Calculated properties

CdZrO3 in R-3 was studied in DFT (PBEsol) (remark: without LO-TO splitting), where its top zone-centre optical mode equals 630 cm-1.

Within DFT (PBEsol), InAl2P2Sb in I-4m2 (remark: without LO-TO splitting) is found to have a top zone-centre optical mode of 395 cm-1.

CaCd2Sb2 in P-3m1 was studied in DFT (PBEsol) (remark: without LO-TO splitting), where its top zone-centre optical mode equals 165 cm-1.

zinc-blende ZnS in F-43m (-1.5% (001) biaxial strain) was studied in DFT (PBEsol) (remark: without LO-TO splitting), where its top zone-centre optical mode equals 289 cm-1. Measurements on unstrained ZnS (F-43m) find a highest zone-centre phonon of 276.9 cm⁻¹ (inelastic neutron scattering at room temperature).

TaRhCo2 in P4/mmm was studied in DFT (PBEsol) (remark: without LO-TO splitting), where its top zone-centre optical mode equals 259 cm-1.

B2 RhAl in Pm-3m was studied in DFT (PBEsol) (remark: without LO-TO splitting), where its top zone-centre optical mode equals 290 cm-1.

calcite CaCO3 in R-3c (+1.6% biaxial strain in the (0001) plane) was studied in DFT (PBEsol) (remark: without LO-TO splitting), where its top zone-centre optical mode equals 1423 cm-1. Experimentally, CaCO3 (calcite, R-3c) has a highest zone-centre phonon of 1440 cm⁻¹ (powder, film, micro-Raman).

TaWMoAl in F-43m was studied in DFT (PBEsol) (remark: without LO-TO splitting), where its top zone-centre optical mode equals 320 cm-1.

Within DFT (PBEsol), TiSi2C3 in P3m1 (-1.5% (0001) biaxial strain) (remark: without LO-TO splitting) is found to have a top zone-centre optical mode of 831 cm-1.

CaRu2P2 in I4/mmm was studied in PET-OMAD-S (machine-learned potential) (remark: without LO-TO splitting), where its top zone-centre optical mode equals 378 cm-1.

Within PET-OMAD-S (machine-learned potential), ordered Cd0.5Zn0.5S in P-4m2 (remark: without LO-TO splitting) is found to have a top zone-centre optical mode of 304 cm-1.

B3 AlP ([001], [110] shear strain component = +0.75%) was studied in DFT (PBEsol) (remark: without LO-TO splitting), where its top zone-centre optical mode equals 436 cm-1. Measurements on unstrained AlP (F-43m) find a zone-centre TO phonon of 54.6 meV (300 K).